Calculated properties

According to PET-OMat-S (machine-learned potential), IrNiSi [P4/nmm] has an average volume per atom of 12.6 Å³ per atom.
At the GGA-PBEsol level, Cu2Sb-type MnAlGe [P4/nmm] (+1% axial strain in the [100] direction) shows an average volume per atom of 14.4 Å³ per atom. In the lab, unstrained MnAlGe (P4/nmm) shows a volume of 15.15 Å³/atom (diffraction).